{"formula": "Ba4Zr3TiO12", "sg": "I4mm", "xc": "HSE", "magnetization M [Bohr magnetons per atom]": 0.00}
{"formula": "trigonal Rb4Sc3O6", "sg": "P-3m1, No. 164", "xc": "r2SCAN+rVV10", "enthalpy of formation [eV atom⁻¹]": -2.68}
{"formula": "hexagonal Nb5Si2N8", "sg": "P-6m2, No. 187", "case": "isolated Cu solute atom", "xc": "r²SCAN", "solution energy of Cu relative to its pure element [eV]": 0.91, "enthalpy of solution of Cu at saturation [eV]": 0.91, "Cu-induced volume change per dopant atom [Å^3]": -0.7, "change in heat of solution ΔH_sol on going from the elemental reference to saturation [eV]": 0.00}
{"formula": "tetragonal MgAl2GeN4 (103)", "sg": "I-42m, No. 121", "xc": "r²SCAN", "surface formation energy [J/m^2]": 2.61}
{"formula": "rhombohedral Pb26BeS27", "sg": "R3m, No. 160", "case": "no spin", "xc": "r2SCAN+rVV10", "calculated density [g/cc]": 7.35, "crystal binding energy relative to isolated atoms [eV atom⁻¹]": 3.75}
{"formula": "monoclinic Ba24SbN7F24", "sg": "Cm, No. 8", "xc": "r2SCANh", "calculated band gap [eV]": 2.02}
{"formula": "monoclinic BaTi9C6O6", "sg": "C2/m, No. 12", "xc": "r²SCAN", "average volume per atom [Å3/atom]": 12.2}
{"formula": "ε-molybdenum trioxide", "xc": "r2SCAN+rVV10", "rigidity modulus [GPa]": 49, "elastic modulus [GPa]": 116}
{"formula": "orthorhombic Hf4C3O (201)", "sg": "Cmmm, No. 65", "xc": "r²SCAN", "F adsorption energy (r2SCAN) [eV]": -2.40}
{"formula": "ZnSi2N2", "sg": "Pbca", "xc": "HSE", "calculated band gap [eV]": 1.00}
{"formula": "hexagonal Ac6AsS5", "sg": "P63/mmc, No. 194", "xc": "r²SCAN", "rigidity modulus [GPa]": 36, "elastic modulus [GPa]": 93}
{"formula": "orthorhombic CoNi2B (010)", "sg": "Pnma, No. 62", "xc": "r²SCAN", "WF [eV]": 4.37}
{"formula": "tetragonal Zr6Pd2Zn (107)", "sg": "I4/mmm, No. 139", "xc": "r²SCAN", "surface formation energy [J/m^2]": 1.74}
{"formula": "cubic Ba2Hf2Si3O12", "sg": "P213, No. 198", "xc": "r²SCAN", "calculated density [g/cc]": 5.53, "decomposition energy (negative if stable) [meV/atom]": 13, "crystal binding energy relative to isolated atoms [eV atom⁻¹]": 6.81}
{"formula": "rhombohedral BaNb3O6", "sg": "R32, No. 155", "xc": "r²SCAN", "B0 [GPa]": 126}
{"formula": "tetragonal SrGeO3 (strontium germanate)", "sg": "I41/a, No. 88", "xc": "r²SCAN", "B0 [GPa]": 115, "experiment": "SrGeO3 (Pm-3m): bulk modulus 203 GPa (powder, synchrotron X-ray diffraction at 22-55 GPa)"}
{"formula": "rhombohedral Al14Sb17 (11-20)", "sg": "R3m, No. 160", "xc": "r2SCAN+rVV10", "surface formation energy [J/m^2]": 0.67}
{"formula": "rhombohedral La4PdCu2Si3HCl", "sg": "R3m, No. 160", "xc": "r²SCAN", "calculated density [g/cc]": 5.94, "decomposition energy (negative if stable) [meV/atom]": -16, "electronic density of states at the Fermi level N(EF) [per eV per atom]": 0.32}
{"formula": "Zr5Bi3S", "sg": "P63/mcm", "xc": "r2SCAN+rVV10", "rigidity modulus [GPa]": 52, "elastic modulus [GPa]": 136}
{"formula": "fluorite-type copper dialuminide (210)", "xc": "r²SCAN", "WF [eV]": 4.30}
{"formula": "hexagonal Sr5PtBi3 (10-12)", "sg": "P63/mcm, No. 193", "xc": "r2SCAN+rVV10", "surface formation energy [J/m^2]": 0.71}
{"formula": "PdSeS", "sg": "P21", "case": "interstitial H", "xc": "the study of a defect (r2SCAN+rVV10, against HSE06's band edges)", "energy of formation of the defect with the Fermi energy at the gap centre, in the growth limit that favours it [eV]": 1.36}
{"formula": "PtCr2O6", "sg": "P42/mnm", "case": "(210) surface", "xc": "r²SCAN", "surface formation energy [J/m^2]": 1.52}
{"formula": "trigonal RbClO4 (rubidium perchlorate)", "sg": "P-3m1, No. 164", "xc": "HSE", "calculated band gap [eV]": 7.67}
{"formula": "orthorhombic MgZnTe2", "sg": "Pna21, No. 33", "xc": "r²SCAN", "rigidity modulus [GPa]": 18, "elastic modulus [GPa]": 46}
{"formula": "cubic Ni21InB20", "sg": "Pm-3m, No. 221", "xc": "r²SCAN", "calculated density [g/cc]": 7.21, "decomposition energy (negative if stable) [meV/atom]": 5, "crystal binding energy relative to isolated atoms [eV atom⁻¹]": 5.57, "electronic density of states at the Fermi level N(EF) [per eV per atom]": 0.40}
{"formula": "orthorhombic Sc6Pd6CuAl16", "sg": "Immm, No. 71", "xc": "r²SCAN", "calculated density [g/cc]": 4.91, "decomposition energy (negative if stable) [meV/atom]": 6, "crystal binding energy relative to isolated atoms [eV atom⁻¹]": 4.52, "electronic density of states at the Fermi level N(EF) [per eV per atom]": 0.41}
{"formula": "orthorhombic Ca2Ag5", "sg": "Ibam, No. 72", "xc": "r²SCAN", "calculated density [g/cc]": 6.77, "decomposition energy (negative if stable) [meV/atom]": 44, "crystal binding energy relative to isolated atoms [eV atom⁻¹]": 2.86, "electronic density of states at the Fermi level N(EF) [per eV per atom]": 0.38}
{"formula": "La3O4", "sg": "R-3m", "case": "(0001) surface", "xc": "r²SCAN", "surface formation energy [J/m^2]": 0.59}
{"formula": "ferberite (iron tungstate)", "xc": "HSE", "calculated direct band gap [eV]": 2.06}
{"formula": "Cd3ZnO4", "sg": "P-43m", "xc": "HSE", "average volume per atom [Å3/atom]": 15.1}
{"formula": "tetragonal RePt8", "sg": "I4/mmm, No. 139", "xc": "r²SCAN", "enthalpy of formation [eV atom⁻¹]": -0.05}